Computed values

When YZnC6(0001) surface (P6/mmm) is calculated with r2SCAN+D4, the E_surf is 0.20 J/m².
When Fe6Sn2N (I4/mmm) is calculated with r2SCAN meta-GGA, the largest site-resolved magnetic moment is 2.73 μ_B, the magnetic polarization J is 0.00 T, the spin polarization ratio at the Fermi energy (absolute value) is 0.00 % and the energy change from FM to the most stable non-FM ordering is -83 meV per magnetic atom.
We ran r2SCAN meta-GGA on Ta4NbRe5 (R-3m) and found that its density is 17.92 g cm⁻³, its E_hull (compound itself excluded from the hull) is 0 meV per atom, its cohesive energy E_c is 8.07 eV atom⁻¹ and its total DOS at the Fermi energy is 0.22 per eV per atom.
We ran HSE06 hybrid DFT on YCu2ScO4 (R-3m) and found that its calculated bandgap energy is 3.72 eV.
We ran DFT (PBEsol) on rocksalt titanium(IV) carbide (Fm-3m) and found that its density is 5.03 g cm⁻³, its E_hull (compound itself excluded from the hull) is -43 meV per atom and its total DOS at the Fermi energy is 0.14 per eV per atom. When it is measured, the density is 4.93 g/cm³ (cubic, 293 K).
When Rh3In5SiTe(131) surface (Fmm2) is calculated with DFT (PBEsol), the E_surf is 1.04 J/m².
We ran band alignment in G0W0 (on r2SCAN's bands) on CsNaAl2Te2S2(11-1) surface (C2/c) (against: water) (remark: a learned potential puts a cut that couldn't be used 0.18 J/m² lower) and found that its G₀W₀ ionisation potential (IP) is 6.19 eV, its EA (G0W0) is 2.36 eV, its G0W0 driving force for photocatalytic hydrogen evolution at pH 7 is 1.66 eV, its hole driving force for water oxidation (G0W0, pH 7) is 0.93 eV and its limiting overpotential available for splitting neutral water at the most stable facet from one-shot GW is 0.93 eV.
We ran r2SCAN meta-GGA on NaHf5Ti2Si7Te7 (C2/m) and found that its ΔH_f is -0.77 eV atom⁻¹.
When silver(I) metaphosphate (P21/c) is calculated with r2SCAN meta-GGA, the atomic volume is 13.2 Å^3/atom. Experiment gives AgPO3 (P21/c) a volume of 13.24 Å³/atom (293 K, diffraction).
We ran r2SCAN+rVV10 on VCrP(012) surface (Pnma) (remark: perhaps lowered by a distortion) and found that its E_surf is 2.22 J/m².
When SrAg2V4O12 (P4/nbm) is calculated with r2SCAN meta-GGA, the elastic shear modulus is 22 GPa and the Young's modulus is 59 GPa.
When Hf2Nb3BeGeSi2 (Pnma) is calculated with DFT (PBEsol), the magnetic moment per atom is 0.00 μ_B/atom.
We ran the study of a defect in HSE06 (with r2SCAN's lattice and size correction) on Zr on Dy's site in Dy2O3 (P-3m1) (remark: 4f levels left out) and found that its acceptor transition level of the defect above the valence band maximum (HSE06) is 5.27 eV, its HSE06 depth of the defect's deepest level from the nearer band edge is 0.64 eV and its dopant donor ionisation energy from the conduction-band edge calculated with HSE06 is 0.64 eV.
We ran HSE06 hybrid DFT on Ba2CdSnO5 (Ima2) and found that its calculated bandgap energy is 2.27 eV.
When Bi3InS6 (R3m) is calculated with r2SCAN+rVV10, the ΔH_f is -0.50 eV atom⁻¹.
When SnSe4 (I-42d) is calculated with HSE06 hybrid DFT, the calculated bandgap energy is 1.46 eV.
When BaZn3(NH2)3ClF4 (P1) is calculated with HSE06 hybrid DFT, the magnetic moment per atom is 0.00 μ_B/atom.
When Y3NiSi3 (C2/m) is calculated with r2SCAN meta-GGA, the atomic volume is 20.3 Å^3/atom.
When the (021) surface of Pt5Si3 (Pbam) is calculated with r2SCAN meta-GGA (remark: perhaps lowered by a distortion), the E_surf is 1.21 J/m².
We ran HSE06 hybrid DFT on WMoS4 (Pc) and found that its calculated bandgap energy is 1.48 eV. Experimentally, WMoS4 (alloy, P63/mmc) has a band gap of 1.4 eV (photoluminescence at ambient conditions).
When neodymia (R-3) is calculated with r2SCAN meta-GGA, the atomic volume is 17.3 Å^3/atom. When Nd2O3 (P321) is measured, the volume is 15.35 Å³/atom (diffraction).
We ran r2SCAN meta-GGA on Sm2MnRhO6 (P21/c) and found that its ΔH_f is -2.68 eV atom⁻¹.
We ran r2SCAN+rVV10 on the (110) surface of Be2InTaN4 (I-42m) and found that its E_surf is 1.47 J/m².
We ran HSE06 hybrid DFT on K7NaSn8O12 (R32) and found that its calculated band gap including spin-orbit coupling is 1.82 eV, its density is 4.04 g cm⁻³ and its E_hull (compound itself excluded from the hull) is 23 meV per atom.
When Ca3SnO(11-20) surface (R-3m) is calculated with r2SCAN meta-GGA, the E_surf is 0.99 J/m².
We ran r2SCAN meta-GGA on interstitial H in ZrCu4Si2 (P42/mnm) and found that its binding energy E_b of one inserted H atom is -0.53 eV, its relaxation volume of one H interstitial is 2.1 Å3 and its M_tot(host cell + one H atom) − M_tot(host cell) is 0.00 μ_B.
When MgHfN2 (I41/amd) is calculated with HSE06 hybrid DFT, the calculated bandgap energy is 1.76 eV.
We ran r2SCAN+rVV10 on RaAg2GeS4 (P3121) and found that its magnetic moment per atom is 0.00 μ_B/atom.
When ReAg63Al8 (I4/mmm) is calculated with r2SCAN meta-GGA, the magnetic moment per atom is 0.00 μ_B/atom.
When the (110) surface of Bi3Ti3O11 (Pn-3) is calculated with r2SCAN meta-GGA, the E_surf is 0.85 J/m².
When aluminum orthoarsenate (P21/c) is calculated with r2SCAN+rVV10, the ΔH_f is -2.24 eV atom⁻¹. Experimentally, AlAsO4 (P3121) has a formation enthalpy of -1431.1 kJ/mol (298.15 K).
When K8Sr8Sn8HCl39 (P1) is calculated with HSE06 hybrid DFT, the calculated band gap including spin-orbit coupling is 3.54 eV.